formula; space group; case; functional; result; measured
Ge₉Sn; Imm2, no. 44; uniaxial [001] strain of +1.6%, laterally clamped; LDA; "N(E) within ~0.2 eV of E_F 0.033 states/eV per atom; E(ε) − E(0) 2.067 meV atom⁻¹; tension-positive uniaxial stress 1.707 GPa"; -
Al₄PSb₃; Pmm2, no. 25; (001) in-plane biaxial strain of +2%; PBE; volume per atom 28.2 Å^3/atom; -
Ge3SiO8; C2/m; -; SevenNet-l3i5+D3(BJ) (machine-learned potential); volume per atom 9.1 Å^3/atom; -
body-centered cubic tantalum; -; (001) in-plane biaxial strain of +0.5%; PBE; calculated electronic band gap 0.00 eV; unstrained Ta (Im-3m): band gap 0 eV (a metal, no gap)